Simulation summary

Within PBE+U, SrMn4InO7 (space group Cmc21) is found to have a ΔH_f of -2.07 eV/atom.

Within MACE-MPA-0 (machine-learned potential), SnZn2SeTe2 (space group Cm) is found to have a V/N of 31.4 Å^3/atom.

Within optB86b-vdW, InSc3O6 (space group R-3) is found to have a calculated E_g (direct) of 3.851 eV.

Ta2O5 (space group Cmmm) (ε_[100] = +3%, uniaxial) was studied in GGA-PBEsol, where its unit-cell parameter a equals 3.961 Å, its b equals 12.82 Å, its c-axis length equals 3.861 Å, its crystal density equals 7.484 g/cm3, its average nearest-neighbor distance equals 1.947 Å and its minimum distance from O to its nearest neighbors equals 1.904 Å. Experimentally, unstrained Ta2O5 (orthorhombic) has a density of 8 g/cm³.

EuCo4C4 (space group P42/nmc) was studied in PBE+U, where its unit-cell parameter a equals 4.878 Å and its c-axis length equals 7.140 Å.

Within GGA-PBEsol, half-Heusler ZrNiSn (space group F-43m) (remark: without LO-TO splitting) is found to have a maximum zone-center phonon frequency (no LO-TO splitting) of 231 cm⁻¹.

Sn2GeSiO8 (space group Imm2) was studied in r²SCAN, where its V/N equals 10.4 Å^3/atom.

Au2AsPO8 (space group C2) (+1% biaxial strain in the (001) plane) was studied in SevenNet-l3i5 (machine-learned potential), where its V/N equals 16.1 Å^3/atom.

An isolated sheet of Hf2ZrS6 was studied in rev-vdW-DF2, where its IP equals 6.49 eV.

Within GGA-PBEsol, PbGe (space group P-3m1) is found to have a density of electronic states g(E) within roughly 0.2 eV on either side of the Fermi level of 0.168 states/eV per atom.

Within PBE0, In3GaTeSe3 (space group P3m1) (uniaxial [11-20] strain of +2%, laterally clamped) is found to have a calculated E_g (direct) of 1.481 eV.

ZnO (space group P63/mmc) was studied in LDA, where its V/N equals 12.8 Å^3/atom. When ZnO (P63mc) is measured, the volume is 11.90 Å³/atom (293 K, diffraction).

Li2SbAsO6 (space group R-3) (R-3 order with 100% unlike pairs) was studied in r²SCAN, where its total-energy difference E − E(ordered R3) equals 1.120 meV atom⁻¹.

vacancy-ordered double perovskite Cs2PtI6 was studied in r²SCAN, where its crystal density equals 5.244 g/cm3, its average nearest-neighbor distance equals 3.010 Å, its unit-cell parameter a equals 11.57 Å and its average distance from the Cs site to its 12 nearest neighbors equals 4.095 Å. Experimentally, it has a = 11.37 Å (powder).

Within PBEsol+U, MgNiO2 (space group R-3m) (remark: doubtful: it includes the strain energy of another functional's geometry) is found to have a total-energy difference E − E(ordered P3m1) of -11.92 meV atom⁻¹.

Within GGA-PBE, Ta3N5 (space group Cmcm) ((001) biaxial strain, ε = +1.6%) is found to have an average of the two in-plane principal stresses (tension taken as positive) of 7.495 GPa.